First-principles data

Within DFT-PBEsol, B1 InN (at 1 gigapascals) is found to have a GH of 106.2 GPa, an isotropic Young's modulus in the Voigt–Reuss–Hill (VRH) scheme of 267.1 GPa, a stiffness matrix element C11 of 295.7 GPa, a stiffness matrix element C12 of 127.3 GPa, a stiffness matrix element C44 of 124.1 GPa and a Poisson's ratio from the Hill-averaged bulk and shear moduli of 0.257.
Within AM05, Mg2CuAs2O8 in P-1 (remark: doubtful) is found to have an electron effective mass of 4.56 m_0.
Zn2SSe in Cm (-1% uniaxial strain along [100]) was studied in DFT (r2SCAN), where its V/N equals 21.0 Å^3/atom.
AgTaO3 in C2/m (at 3 gigapascals) was studied in hybrid DFT (HSE06), where its computed minimum vertical band gap equals 3.603 eV.
Within PET-OMat-S (machine-learned potential), Fe2Pt in C2/m is found to have a V/N of 13.4 Å^3/atom.
V7Ru in I4/mmm was studied in DFT (r2SCAN), where its mass density equals 7.217 g/cc, its ⟨dNN⟩ equals 2.551 Å, its lattice parameter along the a axis equals 4.211 Å, its cell parameter along the c axis equals 11.88 Å and its average distance from the Ru site to its 8 nearest neighbors equals 2.576 Å.
LuCoPb in P63/mmc was studied in PET-OMat-S (machine-learned potential), where its K0 equals 85 GPa.
Cd2HfZrN4 in P2/m (lattice parameters set to Mg2HfZrN4 values) was studied in DFT (r2SCAN), where its θD^el equals 519.4 K.
Within DFT (r2SCAN), BaAgAlF6 in P312 (at 1.5 gigapascals) is found to have a V/N of 15.7 Å^3/atom.
SnSiGeO6 in P1 was studied in WC, where its electron effective mass equals 0.49 m_0.
Os2Fe4GaSn in Amm2 (biaxially strained by +1.2% in the (010) plane) was studied in DFT-PBEsol, where its magnetic moment equals 1.23 μB per atom.
Mn3FeCo2Ni6 in Pmm2 was studied in HISS, where its computed energy gap equals 0.00 eV.
SrCaPt6Al4 in P6/mmm was studied in DFT-PBEsol, where its V/N equals 17.7 Å^3/atom.
K2LiScBr6 in I4/m was studied in DFT-PBEsol, where its V/N equals 28.5 Å^3/atom.
LiCdInSe3 in Cm (biaxially strained by +1% in the (010) plane) was studied in DFT (r2SCAN), where its elastic strain energy equals 1.122 meV atom⁻¹ and its mean in-plane stress σ∥ (positive = tensile) equals 0.657 GPa.
Within DFT-PBEsol, K2TaBr6 in Fm-3m is found to have a near-Fermi-level density of states (DOS, window half-width ≈ 0.2 eV) of 0.852 states/eV per atom.
Within r2SCAN+SOC, CaLaSe2 in P4/mmm (+1.5% biaxial strain in the (001) plane) is found to have a near-Fermi-level density of states (DOS, window half-width ≈ 0.2 eV) of 0.365 states/eV per atom, an avg. Fermi velocity vF of 6.735 10⁵ m/s, an elastic strain energy of 6.027 meV atom⁻¹ and a mean in-plane stress σ∥ (positive = tensile) of 2.241 GPa.
Ag3AlGa2S6 in P31c (+2.4% uniaxial deformation along [11-20], cell otherwise fixed) was studied in DFT (r2SCAN) (remark: doubtful: the result may have an error that comes from the set-up or the analysis), where its electron effective mass equals 0.41 m_0.
FePdS2 in P-6m2 (at 4 gigapascals) was studied in DFT (r2SCAN) (remark: doubtful), where its V/N equals 15.3 Å^3/atom.
Within rev-vdW-DF2, ZnIn2Se4 in R3m is found to have an E_form of -0.50 eV/atom.
A15 Nb3Al in Pm-3n was studied in PET-OMat-S (machine-learned potential), where its K0 equals 144 GPa. Experimentally, it has a bulk modulus of 177 GPa (powder).
Within LAK, Pb2FeTaO6 in Pmm2 (-1% [001] uniaxial strain) (remark: not the ground state) is found to have a largest on-site spin moment of 4.171 μ_B. In experiments on unstrained Pb2FeTaO6 (alloy, R3m), the ordered moment is 3.08 μB (for Fe, 10 K, neutron powder diffraction).
MnFePt2Ni4 in Pmm2 was studied in r2SCAN-L (remark: doubtful: it includes the strain energy of another functional's geometry), where its E_form equals -0.20 eV/atom.
CsSnI2Br in Pmmm was studied in PET-MAD-S 1.6 (machine-learned potential), where its E_form equals -1.26 eV/atom.